Calculated properties

At the PBEsol level, half-Heusler ScPdSb [F-43m] (+1.5% biaxial strain in the (110) plane) shows a density ρ of 7.156 g/cm3, a mean nearest-neighbour distance of 2.724 Å, a shortest Sc–neighbor distance in the first coordination shell of 2.722 Å, a largest Sc–ligand distance in the first coordination shell of 2.760 Å and a strain component in the direction normal to (110) of -1.212 %.
As measured, Fe (Fm-3m) has a density of 7.65 g/cm³ (γ, fcc, high-temperature phase) and a = 3.647 Å (γ, fcc, above 912 C). According to PBE, fcc iron (remark: not the ground state) has a density ρ of 8.795 g/cm3, a mean nearest-neighbour distance of 2.461 Å, a cell length a of 3.481 Å and a min. NN distance for Fe of 2.461 Å.
According to PBEsol, ZrCrCN [P4/mmm] has a density ρ of 6.631 g/cm3, a mean nearest-neighbour distance of 2.181 Å, a cell length a of 3.085 Å, a lattice parameter c of 4.454 Å and an average nearest-neighbor distance at the 6-coordinate Zr site of 2.196 Å.
Experimentally, MnCoSn (P63/mmc) has a density of 9.17 g/cm³ (Ni2In type, 295 K, X-ray density, X-ray powder diffraction) and a = 4.258, c = 5.36 Å (Ni2In type, 295 K, X-ray powder diffraction). According to PBEsol, MnCoSn [P63/mmc] has a density ρ of 9.192 g/cm3, a mean nearest-neighbour distance of 2.530 Å, a cell length a of 4.299 Å, a lattice parameter c of 5.251 Å and an average nearest-neighbor distance at the 11-coordinate Sn site of 2.686 Å.
According to PBEsol, RuW [P-6m2] has a density ρ of 16.28 g/cm3, a mean nearest-neighbour distance of 2.724 Å, a cell length a of 2.754 Å, a lattice parameter c of 4.423 Å and an average nearest-neighbor distance at the 12-coordinate W site of 2.739 Å.
As measured, Sn (white tin (tetragonal), I41/amd) has a density of 7.31 g/cm³. According to LDA, simple cubic tin has a density ρ of 7.322 g/cm3, a mean nearest-neighbour distance of 2.997 Å, a cell length a of 2.997 Å and an average nearest-neighbor distance at the 6-coordinate Sn site of 2.997 Å.
According to PBE+D3(BJ), Ga4Te2SeS [P3m1] has a density ρ of 5.064 g/cm3, a mean nearest-neighbour distance of 2.494 Å, a cell length a of 3.900 Å, a lattice parameter c of 16.06 Å and an average nearest-neighbor distance at the 4-coordinate Ga site of 2.524 Å.
According to PBE, PbGe2SiO8 [Pmmm] has a density ρ of 6.620 g/cm3, a mean nearest-neighbour distance of 1.902 Å, a cell length a of 2.964 Å, a length of lattice vector b of 6.549 Å, a lattice parameter c of 6.571 Å and an average nearest-neighbor distance at the 6-coordinate Pb site of 2.088 Å.
At the r2SCAN level, ordered GaTe0.5Se0.5 [P4/mmm] shows a density ρ of 6.242 g/cm3, a mean nearest-neighbour distance of 3.022 Å, a cell length a of 3.493 Å, a lattice parameter c of 7.544 Å and an average nearest-neighbor distance at the 13-coordinate Ga site of 3.235 Å.
Experiment gives BaCl2 (orthorhombic C23, Pnma) a density of 3.888 g/cm³. At the PBE+D3(BJ) level, BaCl2 [P-3m1] shows a density ρ of 3.302 g/cm3, a mean nearest-neighbour distance of 3.079 Å, a cell length a of 4.770 Å and a min. NN distance for Ba of 3.079 Å.
Experiment gives ZnSiN2 (Pna21) a = 5.246, b = 6.28, c = 5.022 Å (powder XRD, on the paper's own axes). At the PBEsol level, orthorhombic zinc silicon nitride [Pna2_1] shows a density ρ of 4.918 g/cm3, a mean nearest-neighbour distance of 1.814 Å, a cell length a of 5.237 Å, a length of lattice vector b of 6.235 Å, a lattice parameter c of 5.024 Å and an average nearest-neighbor distance at the 4-coordinate Zn site of 2.033 Å.
At the PBEsol level, HfAl2BaO6 [I-42m] shows a density ρ of 7.235 g/cm3, a mean nearest-neighbour distance of 2.016 Å, a cell length a of 5.310 Å and a lattice parameter c of 7.581 Å.
At the PBE level, BAlPSb [P3m1] shows a density ρ of 3.998 g/cm3, a mean nearest-neighbour distance of 2.171 Å, a cell length a of 3.784 Å, a lattice parameter c of 6.383 Å and an average nearest-neighbor distance at the 4-coordinate B site of 2.245 Å.
According to PBEsol, MgCuSnGeO6 [R3] has a density ρ of 5.921 g/cm3, a mean nearest-neighbour distance of 1.957 Å, a cell length a of 5.128 Å, a lattice parameter c of 13.86 Å and an average nearest-neighbor distance at the 6-coordinate Cu site of 2.115 Å.
In experiments on Nb (cubic, Im-3m), the density is 8.57 g/cm³ (298 K). According to PBE, hcp niobium has a density ρ of 8.294 g/cm3, a mean nearest-neighbour distance of 2.866 Å, a cell length a of 2.866 Å, a lattice parameter c of 5.231 Å and an average nearest-neighbor distance at the 12-coordinate Nb site of 2.980 Å.
At the PBE+D3(BJ) level, AlBAs2 [P-3m1] shows a density ρ of 4.439 g/cm3, a mean nearest-neighbour distance of 2.171 Å, a cell length a of 3.407 Å and an average nearest-neighbor distance at the 3-coordinate As site of 2.261 Å.